Computed values

Compound  Space group  System  Method  Remark  Result  measured
rock-salt calcium sulfide  #225  -  HSE06@PBE  -  calculated band-gap energy 3.58 eV  band gap 4.41 eV
fcc cobalt  -  -  DFT-PBEsol  doubtful  elastic tensor component C12 201.8 GPa; ν_H 0.295; longitudinal sound velocity v_l (polycrystalline) 6.555 km/s  C12 160 GPa (298 K), Poisson's ratio 0.337 (β (fcc), 298 K); Co (fcc + hcp): longitudinal speed of sound 5.749 km/s (polycrystal, cast, mixed 33% fcc and 67% hcp)
Pt2CoRuSi4  #6  -  PET-OMat-S (machine-learned potential)  -  formation energy per atom -0.62 eV atom⁻¹  -
Cs2PbSnCl6  #83  -  PET-OMat-S+D3(BJ) (machine-learned potential)  -  lowest ω_opt(Γ) (< 0 if imaginary) -67.72 1/cm  -
Ga3PAs2  #8  ε_[001] = +2.4%, uniaxial  DFT-PBE  -  average electron effective mass 0.04 m_e  -
orthorhombic BaBr2  Pnma  -  DFT-PBE  -  volume 35.5 A^3/atom  volume 33.90 Å³/atom (diffraction)
CdZn4S5  #119  +1% (110) biaxial strain  DFT-PBE  -  average electron effective mass 0.16 m_e  -
Mn2CoPtNi12  #139  -  PET-OMat-S (machine-learned potential)  -  formation energy per atom -0.07 eV atom⁻¹  -
WMoS4  #187  (0001)-plane biaxial strain: +2%, cell clamped out of plane  PET-OMat-S+D3(BJ) (machine-learned potential)  -  lowest ω_opt(Γ) (< 0 if imaginary) 23.28 1/cm  -
HfZrNbN3  #44  ε_[100] = -2%, uniaxial  DFT-PBEsol  -  volume 11.1 A^3/atom  -
Ge3Si3N8  #5  -  HSE06@PBE  -  calculated band-gap energy 4.52 eV  -
NbNiAl2  #119  +3% (001) biaxial strain  MACE-MPA-0 (machine-learned potential)  -  volume 15.3 A^3/atom  -